Calculated properties

crystal  space group  system  theory  remark  result  expt.
stannite-type Cu$_2$HgGeS$_4$  -  under biaxial strain of -2% in the (110) plane  HSE06  -  V/N 20 Å³ per atom  unstrained Cu2HgGeS4 (I-42m): volume 19.84 Å³/atom (diffraction)
AgAu$_3$Sb  #15  -  r2SCAN  -  V/N 19 Å³ per atom  -
Hf6InBi  Pm-3  on the lattice of Ti6InBi  v2-sregTM  -  N(E) within ~0.2 eV of E$_F$ 1.026 states/eV per atom  -
Ba1 O3 Pt1  Cmcm  -  GW (G0W0 from r2SCAN)  -  calculated E$_g$ (direct) 2.148 eV  -
NaLi$_3$Au$_4$Br$_8$  #166  -  r2SCANh  -  calculated energy band gap 3.9 eV  -
AuInGeS4  I-4  -  HSE06  -  calculated density 4.991 g/cc; mean distance to the closest neighbouring atom 2.301 angstrom; a-axis lattice constant 5.790 angstrom; c 10.18 angstrom; avg. NN distance at the Au site (4 neighbors) 2.509 angstrom  -
Mn$_2$FeNi$_2$CoAl$_2$  #115  -  TM  -  magnetic moment 1.1 μ_B/atom  -
Ca3Hf2Te7  I4/mmm  -  BLYP  -  N(E) within ~0.4 eV of E$_F$ 0.248 states/eV per atom  -
Ag2CuIn2  I4mm  -  vdW-DF3-opt1  -  E$_{form}$ 0.1 eV per atom  -
AuRhO$_2$  #194  -  PBEsol  without LO-TO splitting  ω$_{max}$(Γ) 624 1/cm  -
Mg$_3$Zn$_4$STe$_6$  #160  -  HSE06  -  calculated E$_g$ (direct) 2.325 eV  -
ScBr$_2$I  #12  -  vdW-DF  -  V/N 36 Å³ per atom  -
Sc$_6$Se$_5$  #12  -  HSE12s+SOC  -  V/N 21 Å³ per atom  -
SiC  #115  under biaxial strain of +1% in the (001) plane  N12  -  N(E) within ~0.2 eV of E$_F$ 0.223 states/eV per atom; strain energy 2.052 meV atom⁻¹; mean in-plane stress (negative in compression) 3.093 GPa  -
C$_7$H$_6$N$_2$  #4  -  HSE06+D3  -  V/N 10 Å³ per atom  volume 9.55 Å³/atom (110 K, diffraction)
MgGa$_6$Al  #123  pressurized to 10 GPa  HSEsol  doubtful: the k-mesh, or the interpolation on it, may be too coarse  N(E) within ~0.2 eV of E$_F$ 0.281 states/eV per atom  -